{"compound": "KRbH2I4", "space_group": "I222, No. 23", "method": "r2SCAN", "remark": "without LO-TO splitting", "highest phonon wavenumber at q = 0 (without LO–TO splitting) [1/cm]": 755}
{"compound": "2H-WSe2", "system": "+2.25% shear strain between [1-100] and [11-20]", "method": "SevenNet-l3i5+D3(BJ) (machine-learned potential)", "remark": "without LO-TO splitting", "highest phonon wavenumber at q = 0 (without LO–TO splitting) [1/cm]": 311, "measured": "unstrained WSe2 (P63/mmc): highest zone-centre phonon 310 cm⁻¹ (resonant Raman scattering)"}
{"compound": "SiC", "space_group": "Pnnm, No. 58", "system": "at 6 GPa", "method": "r2SCAN", "remark": "without LO-TO splitting", "highest phonon wavenumber at q = 0 (without LO–TO splitting) [1/cm]": 947, "measured": "SiC (3-layer polytype, F-43m) at ambient pressure: highest zone-centre phonon 795 cm⁻¹ (Raman)"}
{"compound": "LaCu2Al", "space_group": "R-3m", "method": "PBEsol", "remark": "without LO-TO splitting", "highest phonon wavenumber at q = 0 (without LO–TO splitting) [1/cm]": 323}